Computed values

r²SCAN predicts that HfTiAsSb [P3m1] (P3m1 order with 25% unlike pairs) has a density of states N(E) averaged over approximately E_F ± 0.4 eV of 0.571 states/eV per atom and a ΔE vs. P63mc order of -61.27 meV atom⁻¹. r²SCAN predicts that Ba2OsP2 (barium osmium phosphide) [No. 139] (at 2 GPa) has a ΔV/V of -4.782 %. r²SCAN predicts that BaCu2Se2 [Pnma] (+3% biaxial strain in the (001) plane) has a cell volume per atom of 22.5 A^3/atom. As measured, unstrained BaCu2Se2 (Pnma) has a volume of 21.75 Å³/atom (diffraction). PBEsol predicts that CdSbSe2Cl [No. 12] (on the lattice of CdSbS2Cl) has a bulk modulus K of 62 GPa. TM predicts that LaAuGe (lanthanum gold germanide) [No. 194] (remark: doubtful: it includes the strain energy of another functional's geometry) has a formation energy from the elements of -0.88 eV atom⁻¹. PBEsol gives ZnInSbTe [R3m] a calculated direct gap E_g,dir of 0.149 eV. GAM predicts that Hg3Zn3SSe5 [No. 156] has a cell volume per atom of 28.0 A^3/atom. PBEsol predicts that intermetallic HfMn2Cu3 [No. 123] has a cell volume per atom of 13.6 A^3/atom.